LiRhO2 (R-3m, no. 166); MACE-MPA-0 (machine-learned potential); lowest optical-branch frequency at the BZ center (negative for an imaginary mode) -119.0 cm^-1
TiTaCN (P4/mmm, no. 123); DFT-PBE; enthalpy of formation -1.07 eV/atom
ZnO (zinc oxide) (F-43m, no. 216), at a pressure of 3 GPa; PET-OMAD-S (machine-learned potential); polycrystalline longitudinal sound velocity 5.906 km s⁻¹; shear sound speed (polycrystalline) 2.477 km s⁻¹; elastic Debye temperature θ_D 368.9 K [lab value: ZnO (P63mc) at ambient pressure: Debye temperature = 419 K (298 K, from elastic constants, sound velocities); ZnO (zincite, P63mc) at ambient pressure: longitudinal speed of sound = 6.4 km/s, transverse speed of sound = 2.95 km/s]
HfVMoC2 (R3m, no. 160), cell parameters taken from TiVMoC2; DFT-PBEsol; phonon contribution to the basal-plane electrical resistivity at 300 K 18.10 μΩ·cm; c-axis ρ_e-ph at 300 K 18.81 μΩ·cm; EPC constant λ 0.341; mean free path of electrons at 300 K 8.940 nm
BaAlGeH (P3m1, no. 156), at a pressure of 4 GPa; DFT-PBEsol; lowest optical-branch frequency at the BZ center (negative for an imaginary mode) 121.3 cm^-1
InAlN2 (P3m1, no. 156), (10-10) in-plane biaxial strain of -2.4%; CHGNet 0.3.0 (machine-learned potential); energy relative to the unstrained structure 11.81 meV/atom; avg. in-plane stress (+ = tension) -5.786 GPa
Li2SiO3 (lithium metasilicate) (Cmc21, no. 36); DFT-PBE; average volume per atom 10.1 Å³/atom [lab value: volume = 9.83 Å³/atom (298 K, diffraction)]
YPd2Si2 (I4/mmm, no. 139); DFT-r2SCAN; N(E) within ~0.2 eV of E_F 0.456 states/eV per atom; free-carrier plasma energy averaged over all directions 5.567 eV; ω_p (basal plane) 4.720 eV; ħω_p,c 6.958 eV; ρ × λ (directional average) 11.32 10⁻¹⁶ Ω m²; basal-plane ρλ 15.13 10⁻¹⁶ Ω m²
AuCu2In (P-3m1, no. 164); DFT-PBEsol; bulk modulus 116 GPa
D022 NbAl3 (I4/mmm); optB88-vdW; N(E) within ~0.2 eV of E_F 0.127 states/eV per atom
oldhamite (calcium sulfide); DFT-PBEsol; crystallographic density D_x 2.672 g/cm³; avg. NN distance r_NN 2.820 Å; a-axis length 5.639 Å; average nearest-neighbor distance at the 6-coordinate Ca site 2.820 Å [lab value: density = 2.58 g/cm³ (oldhamite, specific gravity), a = 5.68 Å (NaCl type, 298 K)]
rock-salt calcium telluride (Fm-3m, no. 225), (001) in-plane biaxial strain of +2%; DFT-r2SCAN; calculated E_g^dir 3.041 eV
HfMoN (P3m1, no. 156); DFT-PBEsol (remark: without LO-TO splitting); top zone-centre optical mode 572 cm^-1
NaNSiO (R3m, no. 160); WC; enthalpy of formation -0.53 eV/atom
GaAlP2 (P3m1, no. 156), uniaxial strain ∥ [0001]: +1%; DFT-PBEsol; average volume per atom 20.4 Å³/atom
CsCl-type CaTl; DFT (LDA); bulk modulus 43 GPa